Calculations on ordered Ba0.5Ca0.5O (space group P63/mmc) with r2SCAN+D3(BJ)-ATM (remark: without LO-TO splitting) yield a highest-frequency Γ mode without LO–TO splitting of 503 cm-1. Calculations on Pb5SSe2Te2 (space group R3m) with r²SCAN (remark: without LO-TO splitting) yield a highest-frequency Γ mode without LO–TO splitting of 196 cm-1. With r²SCAN, we obtain for Pb<sub>3</sub>Sn<sub>2</sub>Se<sub>4</sub>Te (space group R3m, no. 160) (+2.25% [0001]/[1-100] shear strain) (remark: without LO-TO splitting) a highest-frequency Γ mode without LO–TO splitting of 158 cm-1. With GGA-PBEsol, we obtain for ZrNbRuC (space group P63mc) (remark: without LO-TO splitting) a highest-frequency Γ mode without LO–TO splitting of 596 cm-1. Calculations on CdPbSeTe (space group P3m1, no. 156) (pressure: 1.5 GPa) with rVV10 (remark: without LO-TO splitting) yield a highest-frequency Γ mode without LO–TO splitting of 164 cm-1. With HSE, we obtain for the Rh-Pd-Pt compound Rh<sub>8</sub>PdPt (space group P4/m, no. 83) (remark: without LO-TO splitting) a highest-frequency Γ mode without LO–TO splitting of 239 cm-1. Calculations on half-Heusler TiPtGe (space group F-43m, no. 216) (ε<sub>biax</sub> = +1.6% in the (001) plane, all other strains zero) with PET-OMat-S (machine-learned potential) (remark: without LO-TO splitting) yield a highest-frequency Γ mode without LO–TO splitting of 222 cm-1. With GGA-PBEsol, we obtain for Ge<sub>3</sub>C (space group P3m1, no. 156) (remark: without LO-TO splitting) a highest-frequency Γ mode without LO–TO splitting of 606 cm-1. With GGA-PBEsol, we obtain for In<sub>3</sub>AlPSb<sub>3</sub> (space group Amm2, no. 38) (lattice parameters set to In<sub>3</sub>AlAsSb<sub>3</sub> values) (remark: without LO-TO splitting) a highest-frequency Γ mode without LO–TO splitting of 311 cm-1. With r²SCAN, we obtain for Hf5Ni3 (space group P4/mmm) (remark: without LO-TO splitting) a highest-frequency Γ mode without LO–TO splitting of 166 cm-1. Calculations on magnesium lutetium oxide (MgLu<sub>3</sub>O) (space group Pmmm, no. 47) with HSE (remark: without LO-TO splitting) yield a highest-frequency Γ mode without LO–TO splitting of 344 cm-1. With r²SCAN, we obtain for Ba<sub>2</sub>HfS<sub>2</sub>Te<sub>2</sub> (space group I4/mmm, no. 139) (remark: without LO-TO splitting) a highest-frequency Γ mode without LO–TO splitting of 307 cm-1. Calculations on Ag<sub>2</sub>HgSnS<sub>2</sub>Se<sub>2</sub> (space group Fmm2, no. 42) ((001) plane strained biaxially by -1.2%) with r²SCAN (remark: without LO-TO splitting) yield a highest-frequency Γ mode without LO–TO splitting of 320 cm-1. With r²SCAN, we obtain for zinc blende BeS (space group F-43m, no. 216) ((110) plane strained biaxially by +1%) (remark: without LO-TO splitting) a highest-frequency Γ mode without LO–TO splitting of 551 cm-1. With LDA, we obtain for lead sulfide (PbS) (space group P2<sub>1</sub>/m, no. 11) (pressure: 3 GPa) (remark: without LO-TO splitting) a highest-frequency Γ mode without LO–TO splitting of 268 cm-1. Experimentally, PbS (Fm-3m) at ambient pressure has a highest zone-centre phonon of 65.04 cm⁻¹ (300 K, zone-centre TO phonon). With GGA-PBEsol, we obtain for Zr<sub>2</sub>IrPtCu<sub>2</sub>Al<sub>2</sub> (space group P-4m2, no. 115) (remark: without LO-TO splitting) a highest-frequency Γ mode without LO–TO splitting of 296 cm-1. With r²SCAN, we obtain for rubidium copper iodide (Rb<sub>3</sub>CuI<sub>2</sub>) (space group Immm, no. 71) (lattice parameters set to Rb<sub>3</sub>AuI<sub>2</sub> values) (remark: without LO-TO splitting) a highest-frequency Γ mode without LO–TO splitting of 87 cm-1. With GGA-PBEsol, we obtain for Rh3AsP (space group I212121) (+2.4% biaxial strain in the (100) plane) (remark: without LO-TO splitting) a highest-frequency Γ mode without LO–TO splitting of 384 cm-1. Calculations on Ta3W2Mo (space group P4/mmm) with HSE (remark: without LO-TO splitting) yield a highest-frequency Γ mode without LO–TO splitting of 229 cm-1. Calculations on LiAt (space group F-43m, no. 216) with PET-MAD-S 1.6 (machine-learned potential) (remark: without LO-TO splitting) yield a highest-frequency Γ mode without LO–TO splitting of 218 cm-1. Calculations on NbSnS<sub>2</sub>Se<sub>2</sub> (space group P-6m2, no. 187) (pressure: 2 GPa) with LDA (remark: without LO-TO splitting) yield a highest-frequency Γ mode without LO–TO splitting of 371 cm-1. With MACE-MPA-0 (machine-learned potential), we obtain for InGa3Sb3As (space group Pmm2) (remark: without LO-TO splitting) a highest-frequency Γ mode without LO–TO splitting of 218 cm-1. Calculations on Ba2AuCu (space group R3m) (+2.4% uniaxial strain along [1-100]) with GGA-PBEsol (remark: without LO-TO splitting) yield a highest-frequency Γ mode without LO–TO splitting of 144 cm-1. Calculations on the Ta-Al compound Ta<sub>2</sub>Al (space group I4/mmm, no. 139) with HSE (remark: without LO-TO splitting) yield a highest-frequency Γ mode without LO–TO splitting of 307 cm-1.